## rock-salt RbF
HSE06@PBE results
calculated lowest direct bandgap: 7.980 eV
experiment: band gap 10.4 eV

## HfSnO4 (space group Cmmm), ε_biax = +3% in the (001) plane
PBE results
calculated lowest direct bandgap: 1.906 eV

## KAlF4 (space group Cmmm)
PBEsol results
calculated lowest direct bandgap: 6.648 eV

## TaNb2VO10 (space group Pm), +2% uniaxial strain along [010]
r2SCAN results
calculated lowest direct bandgap: 1.939 eV

## SnGe3Se4 (space group Cm), +4.5% shear strain between [001] and [010]
RPBE results
calculated lowest direct bandgap: 0.462 eV

## CdZnSiGeO6 (space group R3)
HSE06@PBE results
calculated lowest direct bandgap: 4.161 eV

## Li2HfWO6 (space group R3)
GW (G0W0@PBEsol) results
calculated lowest direct bandgap: 4.814 eV

## CdMgCl4, ultrathin sheet, biaxial in-plane strain ε = +3.2%
HSE06 results
calculated lowest direct bandgap: 5.490 eV

## Y3TaO7 (space group Cmcm), at 8 GPa
HSE06@PBE results
calculated lowest direct bandgap: 5.409 eV

## zinc-blende CdS (space group F-43m), -1.5% biaxial strain in the (001) plane, other dimensions held
HSE06 results
calculated lowest direct bandgap: 1.896 eV
experiment: unstrained CdS (β, zincblende, F-43m): band gap 2.5 eV

## CdZn3S2Se2 (space group P3m1), uniaxial strain ε = +2.4% along [1-100]
r2SCAN0 results
calculated lowest direct bandgap: 2.699 eV

## LaLuO3 (space group P3m1)
GW (G0W0@PBE) results
remark: doubtful
calculated lowest direct bandgap: 5.371 eV
experiment: LaLuO3 (Pnma): optical gap 5.6 eV (at an unstated temperature, on a single crystal)

## YInGa2O6 (space group P-3m1)
HSE06 results
calculated lowest direct bandgap: 3.844 eV

## Sr2HfSnO6 (space group C2/m), 4.5 GPa
WC results
calculated lowest direct bandgap: 4.099 eV

## HfO2 (space group P42/nmc), +2% uniaxial strain along [001], other dimensions held
PBEsol results
calculated lowest direct bandgap: 4.668 eV
experiment: unstrained HfO2 (phase not stated): smallest direct gap 5.9 eV

## GaBiO4 (space group P3_121)
revPBE+D3(BJ) results
calculated lowest direct bandgap: 1.118 eV

## SnGe3O8 (space group C2/m)
HSE06@PBE results
calculated lowest direct bandgap: 2.604 eV

## SnS2 (space group Fd-3m)
r2SCAN+D3(BJ) results
calculated lowest direct bandgap: 1.594 eV
experiment: SnS2 (P-3m1): smallest direct gap 2.88 eV (optical measurement)

## Zn2Cd2SeTe3 (space group C2)
HSE06 results
calculated lowest direct bandgap: 1.755 eV

## Li2HgGeO4 (space group C222_1), uniaxial strain ε = +1.5% along [010]
HSE06@PBE results
calculated lowest direct bandgap: 2.982 eV

## rock-salt PbTe (space group Fm-3m)
GW (G0W0@PBE) results
calculated lowest direct bandgap: 1.058 eV
experiment: smallest direct gap 0.32 eV (rocksalt, 300 K)

## SnGe2Te3 (space group P3m1)
PBE results
calculated lowest direct bandgap: 0.644 eV

## Ta3VO10 (space group Pm), +0.8% biaxial strain in the (001) plane
PBEsol results
remark: doubtful: the cells may differ in a second way, such as a distortion that only some of them made, so their differences needn't come from the stated change
calculated lowest direct bandgap: 1.499 eV

## Pb2ZrHfO6 (space group Pmm2)
rSCAN results
calculated lowest direct bandgap: 2.953 eV